Simulation summary

When FeLi2F4 [I4/mmm, No. 139] is calculated with r2SCAN+U, the magnetic moment per atom is 0.0 Bohr magnetons per atom. In experiments on In5AgSe8 (P-42m), the band gap is 1.1 eV (polycrystal, UV-vis absorption edge). We ran DD-r2SCANH with spin-orbit coupling on In5AgSe8 [P-42m, No. 111] and found that its theoretical band gap is 1.4 eV. When tetragonal TlSe is calculated with r2SCAN+rVV10, the elastic shear modulus is 15 GPa and the Young's modulus is 39 GPa. We ran r2SCANh on WLa2H6 [Fm-3m, No. 225] and found that its mean atomic volume is 12 Å³/atom. We ran DFT-PBE on FeOCl-type HfNBr and found that its ρ is 6.22 g/cc, its energy relative to competing phases is -143 meV per atom and its cohesive energy of the solid is 6.01 eV per atom. We ran DFT (r2SCAN) on V2TaC2P [P63/mmc, No. 194] (no spin) and found that its E_f is -0.7 eV per atom. When KRb3O2 [P21/m, No. 11] is calculated with DFT (r2SCAN), the E_f is -1.1 eV per atom. Experimentally, GaCsS3 (P21/c) has a band gap of 2.78 eV (powder, optical absorption edge). When GaCsS3 [P21/c, No. 14] is calculated with hybrid DFT (HSE06), the theoretical band gap is 3.7 eV. When SnNaP [P63mc, No. 186] is calculated with hybrid DFT (HSE06), the E_f is -0.3 eV per atom. When Ra2MnReO6 [P-6m2] is calculated with DFT (r2SCAN), the magnetic moment per atom is 0.0 Bohr magnetons per atom. We ran DFT (r2SCAN) on InAu2Hf2 [P42/mnm, No. 136] and found that its mean atomic volume is 20 Å³/atom. Measurements on Na4SiO4 (P-1) find a volume of 12.71 Å³/atom (diffraction) and a formation enthalpy of -2100 kJ/mol (298 K, Kubaschewski's thermochemical tables). We ran a learned potential, on a structure that the potential relaxed and DFT didn't on Na4SiO4 [C2, No. 5] and found that its MLIP-relaxed volume (no DFT relaxation) is 12.89 Å³/atom, its MLIP formation energy (MLIP-relaxed structure, no DFT relaxation) is -2.254 eV per atom and its ΔE_MLIP vs. competing phases (MLIP-relaxed, not DFT-relaxed) is 126 meV per atom.